Calculated properties

Crystal	Symmetry	System	Functional	Remark	Computed band gap [eV]	expt.
hexagonal ordered In<sub>0.5</sub>Ga<sub>0.5</sub>S	P-6m2	under uniaxial strain of +3% in the [0001] direction	HSE06@PBE	-	2.01	-
antifluorite Li<sub>2</sub>Te	-	-	HSE06@PBE	-	3.13	-
orthorhombic ordered In<sub>0.75</sub>Ga<sub>0.25</sub>P	Amm2	shear strain of +1.12% between the [100] and [010] directions	HSE06@PBE	-	1.32	In0.75Ga0.25P (P63mc): band gap = 1.6 eV (nanostructure, 10 K, photoluminescence assigned to band-to-band emission)
InSc3N4	Pmm2	+3% biaxial strain in the (001) plane, other dimensions held	DFT (PBE)	-	1.16	-
orthorhombic ordered Sn<sub>0.4</sub>Si<sub>0.1</sub>Ge<sub>0.5</sub>	Imm2	-	rev-vdW-DF2	-	0.00	-
WSeTe	P63mc	-	DFT-LDA	-	0.66	-
LaH2F	P6/mmm	+1.6% uniaxial strain along [11-20]	HSE06@PBE	-	3.12	-
orthorhombic Ba<sub>2</sub>OBr<sub>2</sub>	Cmmm	-	HSE06@PBE	-	4.48	-
orthorhombic BiSbSe<sub>3</sub>	Pnma	under uniaxial strain of -3% in the [010] direction	PBE+D3(BJ)	-	0.71	-
tetragonal ordered Sn<sub>0.25</sub>Si<sub>0.75</sub>	P-4m2	shear strain of +2.4% between the [001] and [100] directions	GW (G0W0 from PBE)	-	0.51	-
3C-SiC	F-43m	-	rVV10	-	1.59	band gap = 2.23 eV (3C, 300 K)
MgGeO2	Pnma	-	GLLB-SC	-	2.42	-
orthorhombic ordered Mg<sub>0.4</sub>Cd<sub>0.2</sub>Zn<sub>0.4</sub>Te	Imm2	biaxial ε<sub>∥</sub> = -1.5%, (010) plane	DFT (r2SCAN)	-	1.99	-
fcc Cu	-	under an applied pressure of 6 GPa	DFT-LDA	-	0.00	Cu (Fm-3m) at ambient pressure: band gap = 0 eV (a metal, no gap)
trigonal Al<sub>12</sub>CuAgPt<sub>2</sub>	P3m1	under an applied pressure of 20 GPa	DFT (r2SCAN)	-	0.00	-
rhombohedral Zn2AsBr	R3m	shear strain of +0.75% between the [0001] and [1-100] directions	AM05	-	0.00	-
monoclinic InGaO3	C2/m	+4.5% biaxial strain in the (010) plane, other dimensions held	HSE06@PBE	-	2.78	unstrained InGaO3 (β-Ga2O3 type, C2/m): band gap = 3.3 eV (approximate)
body-centered cubic Ni	-	under an applied pressure of 2.5 GPa	WC	-	0.00	Ni (Fm-3m) at ambient pressure: band gap = 0 eV (a metal, no gap)
trigonal Pt<sub>3</sub>SSe<sub>5</sub>	P3m1	biaxial ε<sub>∥</sub> = +2%, (0001) plane	rVV10	-	0.00	-
beta-cristobalite SiO2	I-42d	+1% biaxial strain in the (001) plane, other dimensions held	HSE06@PBE	-	7.47	unstrained SiO2 (amorphous, fused silica): band gap = 9.0 eV (298 K)
hexagonal ordered Cs<sub>3</sub>SI<sub>0.5</sub>Cl<sub>0.5</sub>	P-6m2	-	RPBE	-	2.03	-
hexagonal AlB<sub>2</sub>N<sub>3</sub>	P6<sub>3</sub>mc	-	HSE06@PBE	-	5.15	-
cubic InAu<sub>4</sub>Sb	F-43m	-	hybrid DFT (HSE06)	-	0.00	-
rhombohedral ordered Si<sub>3.5</sub>Ge<sub>0.5</sub>C<sub>3</sub>	R3m	under an applied pressure of 8 GPa	r²SCAN+rVV10	-	0.00	-
monoclinic V<sub>3</sub>WO<sub>8</sub>	C2/m	-	SCAN	-	0.00	-
ordered NbTe<sub>0.75</sub>S<sub>0.25</sub>Se	-	sheet, uniaxially strained by +0.8% along a shortest lattice vector	DFT-LDA	-	0.00	-
monoclinic CoIn<sub>2</sub>Ag<sub>3</sub>O<sub>6</sub>	C2/m	cell parameters taken from Na<sub>3</sub>In<sub>2</sub>CoO<sub>6</sub>	LAK	-	0.41	-
trigonal ordered Cd<sub>0.25</sub>Hg<sub>0.25</sub>Zn<sub>0.5</sub>S	P3m1	P3m1-ordered, unlike-pair fraction 20%	HSE06@PBE	-	1.64	-
orthorhombic ordered W<sub>0.25</sub>Mo<sub>0.75</sub>S<sub>2</sub>	Imm2	-	GFN1-xTB (tight binding)	doubtful: it relaxed to a cell whose proportions differ from the given one's by over 8%	1.03	-
hexagonal NbNaSeS	P-6m2	under uniaxial strain of -2.25% in the [0001] direction	optB88-vdW	-	0.64	-
rhombohedral AlZnScO<sub>4</sub>	R3m	-	DFT (PBEsol)	-	3.19	-
monoclinic ordered GaP<sub>0.75</sub>As<sub>0.25</sub>	Cm	+3% [010] uniaxial strain, lateral dimensions fixed	HSE06@PBE	-	1.63	GaP0.75As0.25 (alloy, F-43m): band gap = 2.12 eV (300 K, indirect, single-crystal epitaxial film, optical measurement)